First-principles data

Formula  Symmetry  Case  Theory  Result  experiment
Lu3Mg2N4  R-3m, rhombohedral  -  GGA-PBEsol  density 9.20 g/cm³; energy above competing phases 135 meV/atom; states at Fermi level 0.10 per eV per atom  -
scandium monoselenide  P63/mmc, hexagonal  -  r²SCAN  volume 21 Å³/atom  ScSe (Fm-3m): volume 20.09 Å³/atom (diffraction)
Ag2Ga2TeS3  C2, monoclinic  -  r2SCAN's bands fitted to HSE06's (with spin-orbit coupling)  band gap of the bands used, in HSE06 with spin-orbit coupling 1.85 eV  -
CsGaP2  P21, monoclinic  temperature: 900, bands: hse06, carriers: electrons, doping: 19  strained cells' stresses (r2SCAN)  longitudinal modulus, as AMSET was given it 63 GPa  -
Sc4AsSe3  P63/mmc, hexagonal  (10-11)-oriented surface  r²SCAN  surface energy 0.9 J/m2  -
Zr3NbN4  C2/m, monoclinic  (101)-oriented surface  r²SCAN  surface energy 1.5 J/m2  -
Ca6Ta7N14  R-3, rhombohedral  wavelength: 555, thickness: 200  GGA-PBEsol  redness a* -8; yellowness b* -7; chroma C* 11; share of sunlight that a flat surface absorbs 57 %; transmittance of daylight through a film 200 nm thick 3 %; width of the hyperbolic range of photon energy 0.23 eV  -
Al5AsP4  Cmc21, orthorhombic  -  r2SCAN+rVV10  magnetic moment 0.0 μB/atom  -